Simulation summary

With optPBE-vdW, we obtain for AlB2N3 (P3m1) (+1% uniaxial strain along [11-20]) an average volume per atom of 7.6 Å³ per atom.
Calculations on Bi2SO6 (C2/c) with DFT-PBEsol yield an average volume per atom of 13.0 Å³ per atom.
In the lab, AlAs (F-43m) shows a volume of 22.67 Å³/atom (diffraction). Calculations on AlAs with GFN1-xTB (tight binding) yield an average volume per atom of 21.7 Å³ per atom.
Measurements on ScVO4 (I41/amd) at ambient pressure find a volume of 11.72 Å³/atom (diffraction). With DFT-PBEsol, we obtain for ScVO4 (P2/c) (at 3 GPa) an average volume per atom of 9.9 Å³ per atom.
Calculations on Li3PS4 (I-43m) with PET-MAD-S 1.6+D3(BJ) (machine-learned potential) yield an average volume per atom of 17.1 Å³ per atom.
With SCAN0, we obtain for SnPbS2 (R-3m) an average volume per atom of 25.4 Å³ per atom.
Calculations on HfIr2Ga (I4/mmm) (-2.4% biaxial strain in the (001) plane) with DFT-PBEsol yield an average volume per atom of 15.1 Å³ per atom.
With DFT-PBEsol, we obtain for ScAgSe2 (P-3m1) (at 2 GPa) an average volume per atom of 20.3 Å³ per atom.
With PET-OMat-S (machine-learned potential), we obtain for CuGeP2 (I-42d) an average volume per atom of 19.1 Å³ per atom.
Calculations on ZrAgCu (P-6m2) with DFT-PBEsol yield an average volume per atom of 16.4 Å³ per atom.
With PET-OMAD-S+D3(BJ) (machine-learned potential), we obtain for LuScTe2BrCl (Pmm2) (+1.5% biaxial strain in the (001) plane) an average volume per atom of 29.0 Å³ per atom.
Calculations on In2S2Te (I41md) with r²SCAN0 yield an average volume per atom of 31.7 Å³ per atom.
Calculations on RbCaH2F (P4/mmm) with WC yield an average volume per atom of 17.5 Å³ per atom.
In experiments on unstrained CaMoO4 (I41/a), the volume is 12.98 Å³/atom (diffraction). With DFT-r2SCAN, we obtain for powellite (CaMoO4) (-0.5% biaxial strain in the (110) plane) an average volume per atom of 12.9 Å³ per atom.
With BEEF-vdW, we obtain for Zn3Si (Cmmm) an average volume per atom of 15.6 Å³ per atom.
With LAK, we obtain for TiSi3O8 (C2/m) an average volume per atom of 8.5 Å³ per atom.
Calculations on ScSb3SeTe5 (Pm) with r²SCAN+D3(BJ) yield an average volume per atom of 31.4 Å³ per atom.
With DFT-r2SCAN, we obtain for Ba3Mg2As4 (C2/m) (at 1.5 GPa) an average volume per atom of 28.8 Å³ per atom.
With GAM, we obtain for Ba4Ge2SeS7 (P1) an average volume per atom of 30.1 Å³ per atom.
With DFT-PBEsol, we obtain for Ti3ZnAl3Si2 (P-62m) an average volume per atom of 14.8 Å³ per atom.
With rVV10, we obtain for Sn2Pt2S6TeSe (Cm) an average volume per atom of 23.0 Å³ per atom.
Calculations on Ge3Si6C (Cm) with MACE-MPA-0 (machine-learned potential) yield an average volume per atom of 18.9 Å³ per atom.
With DFT-HSE06, we obtain for Pd5AgSi (P4/mmm) an average volume per atom of 15.4 Å³ per atom.
Calculations on LiAcPb2Se4 (I4/mmm) with DFT-r2SCAN yield an average volume per atom of 29.1 Å³ per atom.